Measurements on Ir (Fm-3m) find a C44 of 256 GPa (fcc, 298 K), a Poisson's ratio of 0.26 (fcc, 293 K), a longitudinal speed of sound of 5380 m/s (fcc, 293 K), a transverse speed of sound of 3.29 km/s (polycrystal) and a Debye temperature of 420 K (calorimetric, limit T to 0 K). We ran DFT (LDA) on Ir and found that its second-order elastic constant C44 is 297.6 GPa, its Voigt-Reuss-Hill Poisson ratio ν_VRH is 0.247, its longitudinal sound velocity vl (polycrystalline) is 5.558 km/s, its isotropic aggregate VS is 3.219 km/s and its Debye temperature from elastic wave velocities is 442.8 K.
When tetragonal VInCd2As4 in I-4, #82 is calculated with PET-OMAD-S (machine-learned potential), the second-order elastic constant C44 is 14.99 GPa.
We ran PET-OMAD-S (machine-learned potential) on rhombohedral Cd2AsCl in R3m, #160 and found that its second-order elastic constant C44 is 4.57 GPa, its Voigt-Reuss-Hill Poisson ratio ν_VRH is 0.372, its longitudinal sound velocity vl (polycrystalline) is 2.902 km/s, its isotropic aggregate VS is 1.310 km/s and its Debye temperature from elastic wave velocities is 143.2 K.
When scheelite-type WPbO4 is calculated with PET-OMAD-S (machine-learned potential), the second-order elastic constant C44 is 21.24 GPa, the Voigt-Reuss-Hill Poisson ratio ν_VRH is 0.352, the longitudinal sound velocity vl (polycrystalline) is 3.442 km/s, the isotropic aggregate VS is 1.644 km/s and the Debye temperature from elastic wave velocities is 223.9 K.
When CsCl-type GaRu is calculated with DFT (r2SCAN), the second-order elastic constant C44 is 123.2 GPa, the Voigt-Reuss-Hill Poisson ratio ν_VRH is 0.302, the longitudinal sound velocity vl (polycrystalline) is 5.888 km/s, the isotropic aggregate VS is 3.135 km/s and the Debye temperature from elastic wave velocities is 438.0 K.
When tetragonal SnZrBa2O6 in P4/mmm, #123 is calculated with SevenNet-l3i5+D3(BJ) (machine-learned potential), the second-order elastic constant C44 is 85.82 GPa, the Voigt-Reuss-Hill Poisson ratio ν_VRH is 0.244, the longitudinal sound velocity vl (polycrystalline) is 6.494 km/s, the isotropic aggregate VS is 3.778 km/s and the Debye temperature from elastic wave velocities is 508.4 K.
When rhombohedral Ag3LiO2 in R-3m, #166 is calculated with MACE-MPA-0 (machine-learned potential), the second-order elastic constant C44 is 8.88 GPa.
When tetragonal BiCd4YO4 in P4/mmm, #123 is calculated with DFT (PBE), the second-order elastic constant C44 is 26.66 GPa and the longitudinal sound velocity vl (polycrystalline) is 3.700 km/s.
When Ru2PtAgAl4 in R-3m is calculated with SevenNet-0 (machine-learned potential), the second-order elastic constant C44 is 30.89 GPa, the Voigt-Reuss-Hill Poisson ratio ν_VRH is 0.407, the longitudinal sound velocity vl (polycrystalline) is 4.928 km/s, the isotropic aggregate VS is 1.950 km/s and the Debye temperature from elastic wave velocities is 271.1 K.
We ran PET-OMat-S (machine-learned potential) on rhombohedral Ga3In4P6As in R3m, #160 and found that its second-order elastic constant C44 is 31.00 GPa, its Voigt-Reuss-Hill Poisson ratio ν_VRH is 0.263, its empirically predicted hardness HV is 5.239 GPa, its longitudinal sound velocity vl (polycrystalline) is 4.896 km/s, its isotropic aggregate VS is 2.775 km/s and its Debye temperature from elastic wave velocities is 316.5 K.
When rhombohedral Al6P5As in R3, #146 is calculated with GFN1-xTB (tight binding), the second-order elastic constant C44 is 30.09 GPa.
When trigonal SnMgN2 in P3m1, #156 is calculated with PW91, the second-order elastic constant C44 is 49.12 GPa.
We ran SevenNet-l3i5 (machine-learned potential) on tetragonal Zn3Co in P42/mnm, #136 and found that its second-order elastic constant C44 is 46.48 GPa.
We ran PET-OMat-S (machine-learned potential) on trigonal NiPd5Te6 in P-3m1, #164 and found that its second-order elastic constant C44 is 19.45 GPa, its Voigt-Reuss-Hill Poisson ratio ν_VRH is 0.391, its longitudinal sound velocity vl (polycrystalline) is 3.678 km/s, its isotropic aggregate VS is 1.556 km/s and its Debye temperature from elastic wave velocities is 188.5 K.
When CdSnAsBi in R3m is calculated with PET-OMAD-S (machine-learned potential), the second-order elastic constant C44 is 5.98 GPa, the Voigt-Reuss-Hill Poisson ratio ν_VRH is 0.359, the longitudinal sound velocity vl (polycrystalline) is 2.857 km/s, the isotropic aggregate VS is 1.341 km/s and the Debye temperature from elastic wave velocities is 141.2 K.
When NbP (I41md) is measured, the C44 is 109 GPa (tetragonal non-centrosymmetric, single crystal, 77 K, ultrasound pulse-echo). When tetragonal NbP in I41md, #109 is calculated with DFT (PBE), the second-order elastic constant C44 is 105.7 GPa, the Voigt-Reuss-Hill Poisson ratio ν_VRH is 0.257, the longitudinal sound velocity vl (polycrystalline) is 7.204 km/s, the isotropic aggregate VS is 4.118 km/s and the Debye temperature from elastic wave velocities is 540.8 K.